Mg2TiSiN4 (Pmn21), +0.5% biaxial strain in the (001) plane | DD-RSH-CAM | calculated E_gap 4.7 eV
Ca5B3O9F (Cm) | SevenNet-l3i5+D3(BJ) (machine-learned potential) | average volume per atom 13 A^3/atom [experiment: volume 12.59 Å³/atom (diffraction)]
tetragonal TiAu4Zn3 (I4/mmm, No. 139) | SevenNet-l3i5 (machine-learned potential) | average volume per atom 17 A^3/atom
cubic Cu3Ge (Pm-3m, No. 221), shear strain of +1.5% between the [001] and [110] directions | MACE-MPA-0 (machine-learned potential) | ΔE vs. the undeformed cell 0.327 meV atom⁻¹ | shear component of the stress tensor 0.543 GPa
Cs2NaScCl6 double perovskite (Fm-3m, No. 225), at the lattice parameters of Cs2NaTbCl6 | PBEsol+U+D3(BJ) | Poisson's ratio (Voigt–Reuss–Hill average) 0.225 | polycrystalline P-wave velocity 3.162 km s⁻¹ | polycrystalline transverse sound velocity 1.884 km s⁻¹ | θ_D^el 202.1 K
rhombohedral Zr3NbC2N2 (R-3m, No. 166) | PET-MAD-S 1.6 (machine-learned potential) | average volume per atom 12 A^3/atom
orthorhombic TaV3Pd4 (Pmm2, No. 25) | DFT (r2SCAN) | average volume per atom 15 A^3/atom
hexagonal ScPdSn (P-62m, No. 189), -2% [0001] uniaxial strain | AM05 | near-Fermi-level density of states (DOS, window half-width ≈ 0.2 eV) 0.408 states/eV per atom
monoclinic ordered TlBr0.8I0.2 (C2/m, No. 12), under biaxial strain of +3% in the (001) plane, other dimensions fixed | DFT-PBEsol (remark: doubtful) | effective mass of electrons 0.31 mₑ
tetragonal CrN (I4/mmm, No. 139), -1% [100] uniaxial strain | MACE-MPA-0 (machine-learned potential) | average volume per atom 9 A^3/atom [experiment: unstrained CrN (Fm-3m): volume 8.92 Å³/atom (diffraction)]
Rb2PdH6 (Fm-3m), -0.5% biaxial strain in the (001) plane | PET-OMat-S+D3(BJ) (machine-learned potential) | average volume per atom 16 A^3/atom
tetragonal Ba4CuAuAs2 (P4/mmm, No. 123) | rSCAN | average volume per atom 31 A^3/atom